First-principles data

At the DFT-r2SCAN level, TiMoSi2 (P-6m2) shows a volume of 14.9 Å³/atom. At the DFT-PBEsol level, CuTaO3 (R-3c) shows a volume of 10.9 Å³/atom. At the DFT-PBE level, Heusler Co2MnSb (Fm-3m) shows a volume of 13.6 Å³/atom. According to DFT (LDA), PtPdGe2 (Pmn2_1) has a volume of 15.8 Å³/atom. At the GFN1-xTB (tight binding) level, ordered Al0.5Ga0.5P0.5As0.5 (P-4m2) (2:2 superlattice) shows a volume of 22.2 Å³/atom. At the MS2 level, Al2SbAs (P-4m2) (1 + 1 superlattice) shows a volume of 26.0 Å³/atom. At the GFN1-xTB (tight binding) level, ordered W0.5Mo0.5SeS (P-6m2) (2:2 superlattice) (remark: doubtful: it relaxed to a cell whose proportions differ from the given one's by over 8%) shows a volume of 18.2 Å³/atom. At the DFT-PBEsol level, Zn2SeTe (P-4m2) shows a volume of 25.0 Å³/atom. At the DFT-PBEsol level, Ni2InSb (Pmn2_1) (remark: doubtful: it relaxed to a cell whose proportions differ from the given one's by over 8%) shows a volume of 16.2 Å³/atom. Experimentally, GaN (P63mc) has a volume of 11.52 Å³/atom (diffraction). According to MACE-MPA-0 (machine-learned potential), GaN has a volume of 11.7 Å³/atom. According to DFT-PBE, Al2NP (P3m1) has a volume of 15.2 Å³/atom. At the DFT-PBEsol level, NiRuSi4 (P4/mmm) (1:1 superlattice) shows a volume of 13.9 Å³/atom. According to DFT (LDA), HfVAl2Sb2 (F222) has a volume of 18.1 Å³/atom. At the DFT-r2SCAN level, SrSe2 (I4/mmm) shows a volume of 30.8 Å³/atom. Experimentally, ScN (Fm-3m) has a volume of 11.39 Å³/atom (diffraction). According to DFT-r2SCAN, ScN (Fm-3m) has a volume of 11.5 Å³/atom. At the DFT-PBEsol level, ordered In0.5Ga0.25Al0.25As (P-4m2) shows a volume of 25.4 Å³/atom.